Simulation summary

formula	space group	case	method	remark	result	experimental value
trigonal lutetium oxyselenide	P-3m1, #164	on the lattice of Pr2O2Se	DFT (PBEsol)	-	average of the 4 shortest interatomic distances from the Lu site 2.304 Å	-
Y2MnIrPb2	P-4m2	on the lattice of Y2MnCoPb2	DFT (PBEsol)	-	magnetization M 0.59 μB per atom	-
cubic CuRh2O4	-	-	DFT-LDA	-	average DOS within approximately ±0.4 eV of the Fermi level 0.662 states/eV per atom; max. atomic spin moment m_s 0.000 μB	CuRh2O4 (tetragonally distorted spinel, I41/amd): ordered moment 0.56 μB (powder, for Cu, 4 K, neutron scattering)
InGaN2	R-3m	-	DFT (PBE)	-	Hill shear modulus 54.92 GPa; polycrystalline Young's modulus (Hill) 149.4 GPa; C11 270.8 GPa; C12 179.9 GPa; C13 80.97 GPa	-
monoclinic Ta3Nb2C5	Cm, #8	on the lattice of Ta3Nb2N5	SCAN	-	average DOS within approximately ±0.2 eV of the Fermi level 0.666 states/eV per atom	-
quartz (silica)	P3221, #154	-	r2SCAN meta-GGA	-	average volume per atom 12.6 Å³ per atom	volume 12.57 Å³/atom (diffraction)
tetragonal HfZrSi2O8	I-4m2, #119	-	HSE06@PBE	-	calculated lowest direct bandgap 7.416 eV	-
tetragonal Li2CrSe2	P-4m2, #115	-	DFT (PBEsol)	-	magnetization M 0.80 μB per atom	-
tetragonal CdZnTe2	P-4m2, #115	-	CHGNet 0.3.0 (machine-learned potential)	-	average volume per atom 32.8 Å³ per atom	-
ZrTiTe4	-	sheet, -1.5% biaxial strain in its plane	DFT (PBEsol)	-	strain energy 4.300 meV per atom; mean normal membrane stress (tension positive) -0.864 N/m	-
rhombohedral Ge3N2	R3m, #160	-	DFT (PBEsol)	-	average DOS within approximately ±0.2 eV of the Fermi level 0.230 states/eV per atom	-
monoclinic AlB4N4As	Cm, #8	-	rev-vdW-DF2	-	crystal density 2.791 g/cm3; mean nearest-neighbor separation 1.519 Å; cell parameter a 16.66 Å; length of lattice vector b 2.670 Å; lattice constant c 5.478 Å; lattice angle β of the conventional cell 100.8 deg	-
MgZnSn2O6	R3	-	DFT (PBEsol)	-	C33 219.9 GPa; C44 50.71 GPa	-
cubic tantalum	Im-3m, #229	at 20 GPa	r2SCAN+rVV10	-	average volume per atom 16.5 Å³ per atom	Ta (Im-3m) at ambient pressure: volume 18.06 Å³/atom (diffraction)
tetragonal BaCu2Se2	I4/mmm, #139	-	DFT (PBEsol)	doubtful: it includes the strain energy of another functional's geometry	formation energy per atom -0.87 eV per atom	-
tetragonal SrPbTi2O6	P4/mmm, #123	+1% biaxial strain in the (001) plane	HSE03	-	calculated bandgap 2.91 eV	Pb0.5Sr0.5TiO3 (alloy): optical gap 3.55 eV (film)
CoNiSi4	R-3m	-0.75% uniaxial strain along [0001]	revTPSS	-	average DOS within approximately ±0.2 eV of the Fermi level 0.174 states/eV per atom	-
Ti3MoSi4	Pm	-	r2SCAN meta-GGA	-	cell parameter a 4.958 Å; length of lattice vector b 3.651 Å; lattice constant c 6.417 Å; crystal density 5.031 g/cm3; mean nearest-neighbor separation 2.463 Å; lattice angle β of the conventional cell 90.61 deg	-
orthorhombic NaMgHBr2	Pmmm, #47	-	DFT (PBEsol)	-	conduction-band effective mass 0.36 m0	-
Ag3AsS3	R3c	-	r2SCAN meta-GGA	-	conduction-band effective mass 0.47 m0	-
trigonal Ag2CuSn	P3m1, #156	at 7.5 GPa	DFT (PBEsol)	-	calculated bandgap 0.00 eV	-
rhombohedral Fe3TeO6	R3, #146	-	r2SCAN meta-GGA	-	formation energy per atom -1.33 eV per atom	-
monoclinic Y2HfSiO7	Cm, #8	-	r2SCAN meta-GGA	doubtful: it includes the strain energy of another functional's geometry	formation energy per atom -3.66 eV per atom	-
monoclinic Co4GeSi3	Pm, #6	-	PET-OMat-S (machine-learned potential)	-	Hill shear modulus 85.14 GPa; polycrystalline Young's modulus (Hill) 219.9 GPa	-